Within DFT-HSE06, 3R-Lu₂CCl₂ is found to have a computed direct band gap of 1.85 eV and a computed band gap including spin-orbit coupling of 1.68 eV.

A (10-14) slab of TiHfC₂ in R-3m, rhombohedral was studied in RPBE, where its adsorption energy of atomic oxygen at the GGA-RPBE level equals -0.021 eV.

Within DFT-HSE06, BaMg2S3 in Immm is found to have a computed bandgap of 2.91 eV.

Ag₂S₃ in Fdd2, orthorhombic was studied in DFT-r2SCAN, where its density ρ equals 4.39 g/cm^3, its E_hull (compound itself excluded from the hull) equals 85 meV/atom and its cohesive energy per atom equals 2.91 eV atom⁻¹.

Within r2SCAN+rVV10, the (20-1) surface of brannerite-type ZnV2O6 in C2/m is found to have a surface energy of 1.04 J/m².

CaPt4In6 in P-6m2 was studied in DFT-r2SCAN, where its density ρ equals 10.95 g/cm^3, its E_hull (compound itself excluded from the hull) equals 41 meV/atom, its cohesive energy per atom equals 4.23 eV atom⁻¹ and its DOS(EF) equals 0.41 per eV per atom.

ScIBr₂ in C2/m, monoclinic was studied in TASK, where its TASK-calculated energy separation between the lowest direct gap and the fundamental gap equals 0.15 eV.

InNaSe₂ in I-42d, tetragonal was studied in r2SCAN+rVV10, where its ΔHf equals -0.97 eV atom⁻¹.

Within DFT-PBEsol, TiHf₁₂N₇ in R-3, rhombohedral is found to have a computed bandgap of 0.00 eV.

When InS (Pnnm) is measured, the volume is 23.29 Å³/atom (diffraction). Within r2SCAN+rVV10, orthorhombic InS in Pnnm is found to have a cell volume per atom of 23.7 Å³ per atom.

Within DFT-r2SCAN, Co₂U₃Si₇ in Cmmm, orthorhombic is found to have a largest atomic magnetic moment of 2.16 Bohr magnetons, a μ0M of 0.00 T, a magnitude of the spin polarisation of the Fermi-level density of states of 0.00 % and an energy advantage of parallel spin alignment over the best alternative arrangement of -47 meV per magnetic atom.

In the lab, AlCr2C (P63/mmc) shows a density of 5.24 g/cm³ (theoretical (X-ray) density). AlCr₂C MAX phase was studied in DFT-r2SCAN, where its density ρ equals 5.27 g/cm^3, its E_hull (compound itself excluded from the hull) equals -7 meV/atom, its cohesive energy per atom equals 4.68 eV atom⁻¹ and its DOS(EF) equals 0.44 per eV per atom.